With DFT-PBEsol, we obtain for cubic boron monoarsenide (F-43m) a volume of 13.7 Å³ per atom. In experiments on BAs (F-43m), the volume is 13.63 Å³/atom (diffraction).